First-principles data

We ran DFT-r2SCAN on BaPb3O4 [I4mm] (+1.5% uniaxial strain along [100]) and found that its volume is 21.3 Å3/atom.
We ran vdW-DF on ordered SrCo₃Al₁.₅Ga₀.₅ [P6̄m2] (remark: doubtful: it includes the strain energy of another functional's geometry) and found that its alloy formation enthalpy from the P6/mmm parent compounds SrCo₃Ga₂ and SrCo₃Al₂ is -0.047 meV per atom.
When NbAgCo2Ni2 [Imm2] is calculated with DFT-PBEsol, the D(E) averaged from about 0.4 eV below to about 0.4 eV above E_F is 1.013 states/eV per atom, the spin polarization near the Fermi level is -28.08 %, the G_H is 107.2 GPa, the Young's modulus (Voigt–Reuss–Hill average) is 277.0 GPa, the highest Γ-point phonon frequency of the simulation cell is 400.7 cm-1 and the maximum local spin moment is 0.665 μB.
We ran MACE-MPA-0 (machine-learned potential) on Ti₇NbC₄ [R3m] and found that its K_0 is 146 GPa.
We ran DFT (LDA) on NbRuZn [P6₃/mmc] and found that its D(E) averaged from about 0.2 eV below to about 0.2 eV above E_F is 1.242 states/eV per atom.
We ran DFT-PBEsol on TiMo2 [Cmmm] and found that its intrinsic resistivity at 300 K is 14.8 micro-ohm cm.
We ran optB86b-vdW on GaTaO₄ [F4̄3m] and found that its volume is 25.4 Å3/atom.
We ran optB88-vdW on Sb2Se2Te [R3m] (remark: without LO-TO splitting) and found that its highest Γ-point phonon frequency is 182 cm-1.
We ran HSE06+D3(BJ) on ordered GaTe₀.₅S₀.₅ [R3m] and found that its volume is 24.7 Å3/atom.
We ran PET-MAD-S 1.6 (machine-learned potential) on NbSe [P6₃/mmc] and found that its ΔE_f is -0.68 eV/atom.
When MoAu₃ [Pmmn] is calculated with DFT-HSE06, the total magnetic moment per atom is 0.78 μ_B/atom.
We ran DFT-r2SCAN on La2Pd2O5 [P42/m] and found that its volume is 14.1 Å3/atom. Experimentally, it has a volume of 14.05 Å³/atom (diffraction).
When PbCd3Se4 [Cm] is calculated with WC, the calculated smallest valence-to-conduction band gap at the same k-point is 1.242 eV.
When KLu2NbO6 [C2/m] is calculated with DFT-r2SCAN, the direction-averaged optical dielectric constant is 3.924 and the direction-averaged n(0) is 1.981.
We ran DFT-PBEsol on Ga2S5 [I4/m] and found that its volume is 20.3 Å3/atom.
When Li6AsO5I [F-43m] is calculated with r2SCAN+D3(BJ)-ATM (remark: without LO-TO splitting), the highest Γ-point phonon frequency is 815 cm-1.
When Mg₅NiO₆ [C2/m] is calculated with DFT-r2SCAN, the total magnetic moment per atom is 0.17 μ_B/atom.
When Hf₂S [P6₃/mmc] (-1.5% (0001) biaxial strain) is calculated with MACE-MPA-0 (machine-learned potential) (remark: without LO-TO splitting), the highest Γ-point phonon frequency is 278 cm-1.
When ordered Zn₀.₅Hg₀.₅PbO₃ [R3] is calculated with r2SCAN50, the calculated E_gap is 3.82 eV.
When NiS [R3̄m] is calculated with rVV10, the D(E) averaged from about 0.2 eV below to about 0.2 eV above E_F is 0.808 states/eV per atom and the mean Fermi velocity ⟨v_F⟩ is 3.642 10⁵ m/s.
When BiAuTe₂ [R3̄m] is calculated with DFT-HSE06, the calculated E_gap is 1.08 eV.
We ran DFT (LDA) on ordered Ga₀.₅Al₀.₅N [P4̄m2] (+1.6% (001) biaxial strain) and found that its strain energy is 4.169 meV per atom and its mean in-plane normal stress in the tension-positive convention is 4.114 GPa.
We ran DFT-r2SCAN on C₂H₃AgClN [P2₁/m] (remark: doubtful: it includes the strain energy of another functional's geometry) and found that its ΔE_f is -0.10 eV/atom.
When ordered Mg₀.₂₅Hg₀.₂₅Zn₀.₅O [Pmm2] is calculated with SCAN, the calculated E_gap is 0.39 eV.
We ran DFT-HSE06 on Sr₃As₂ [P3̄m1] and found that its calculated E_gap is 1.14 eV.
We ran DFT-HSE06 on TiIr₅P [P4/mmm] and found that its wavenumber of the lowest-lying optical phonon at the Brillouin zone centre (negative if imaginary) is 108.5 cm-1.
We ran HSE06+D3(BJ) on BiSbSeTe₂ [P2/m] ([010] axis strained uniaxially by -0.75%) and found that its calculated smallest valence-to-conduction band gap at the same k-point is 0.216 eV, its strain energy is 0.342 meV per atom and its uniaxial stress (+ tensile, − compressive) is -0.499 GPa.
We ran DFT-PBEsol on ordered GeTe₀.₂₅Se₁.₇₅ [P3m1] and found that its theoretical density is 5.762 g/cc, its average nearest-neighbor distance ⟨d_NN⟩ is 2.572 Å, its unit cell dimension a is 7.186 Å, its c is 6.257 Å, its average distance from Te to its 6 nearest neighbors is 3.191 Å and its average distance from Se to its 6 nearest neighbors is 3.061 Å.
When ScHgGaAl [Pmmm] is calculated with HISS (remark: without LO-TO splitting), the highest Γ-point phonon frequency is 292 cm-1.
When Zr₃S₄Se₂ [Cm] is calculated with r2SCAN+rVV10, the unit cell dimension a is 13.60 Å, the unit-cell parameter b is 3.712 Å, the c is 8.785 Å, the theoretical density is 4.337 g/cc, the average nearest-neighbor distance ⟨d_NN⟩ is 2.586 Å and the conventional unit cell angle β is 104.8 degrees.
We ran DFT-PBEsol on ordered YTiSn₀.₇₅Ge₀.₂₅ [I4mm] and found that its total magnetic moment per atom is 0.05 μ_B/atom.
We ran SOGGA on ordered RuGa₀.₅Al₀.₅ [Fm3̄m] (keeping the Co₂GaAl lattice) and found that its wavenumber of the lowest-lying optical phonon at the Brillouin zone centre (negative if imaginary) is 258.2 cm-1.